- TmPO₄ (space group No. 141): r²SCAN+D4 lattice parameter a 6.782 Å, lattice constant c 5.938 Å [expt.: a = 6.847, c = 5.994 Å (zircon)]
- LiBa4Ga5Se12 (space group P-421c): vdW-DF3-opt2 lattice parameter a 13.646 Å, lattice constant c 6.521 Å [expt.: a = 13.591, c = 6.515 Å (93 K, diffraction)]
- MnP-type PtSi: r²SCAN+rVV10 lattice parameter a 5.596 Å, b 3.601 Å, lattice constant c 5.935 Å [expt.: a = 5.595, b = 3.603, c = 5.932 Å (diffraction, on the paper's own axes)]
- K₃Cr₂P₃S₁₂ (space group No. 14): r2SCAN lattice parameter a 9.885 Å, b 12.411 Å, lattice constant c 19.444 Å, beta 113.83 °
- wolframite-type MnMoO₄ (space group No. 13): HSE06 lattice parameter a 4.809 Å, b 5.796 Å, lattice constant c 4.931 Å, beta 90.64 °
- gamma-CuBr (space group No. 216): r²SCAN+D4 lattice parameter a 5.627 Å [expt.: a = 5.68 Å (cubic)]
- Ni₃B (space group No. 62): r²SCAN+D3 lattice parameter a 5.117 Å, b 6.530 Å, lattice constant c 4.318 Å [expt.: a = 5.222, b = 6.617, c = 4.392 Å (polycrystal, 293 K, Guinier powder X-ray diffraction, on the paper's own axes)]
- rhombohedral BiI₃: LAK lattice parameter a 7.798 Å, lattice constant c 21.273 Å [expt.: a = 7.498 Å (BiI3 type)]
- Nb2C (space group Pnma): r²SCANh lattice parameter a 10.950 Å, b 3.083 Å, lattice constant c 4.967 Å
- MnBr₂ (space group No. 164): PBEsol lattice parameter a 3.783 Å, lattice constant c 6.512 Å [expt.: a = 3.868 Å (CdI2 type)]
- Fe₂As (space group No. 129): r²SCAN+D3 lattice parameter a 3.800 Å, lattice constant c 5.695 Å [expt.: a = 3.634, c = 5.985 Å (Cu2Sb type)]
- YAuGe (space group P63mc): LAK lattice parameter a 4.479 Å, lattice constant c 7.509 Å [expt.: a = 4.41, c = 7.309 Å (diffraction)]
- alpha-TeO2 (space group P41212): HSE06+D3 lattice parameter a 4.766 Å, lattice constant c 7.561 Å [expt.: a = 4.81, c = 7.613 Å (paratellurite, tetragonal)]
- NbI₅ (space group No. 2): r²SCAN+D3 lattice parameter a 7.069 Å, b 7.661 Å, lattice constant c 10.400 Å, lattice angle α 108.98 °, beta 90.99 °, unit-cell parameter γ 116.23 ° [expt.: a = 7.591, b = 10.322, c = 6.977 Å (X-ray diffraction, on the paper's own axes)]
- IrAs3 (space group Im-3): revPBE+D3 lattice parameter a 8.455 Å [expt.: a = 8.469 Å (skutterudite, 298 K)]
- Mn₂Mo₃O₈ (space group No. 186): r2SCAN lattice parameter a 5.790 Å, lattice constant c 10.236 Å [expt.: a = 5.797 Å (Zn2Mo3O8 type, hexagonal)]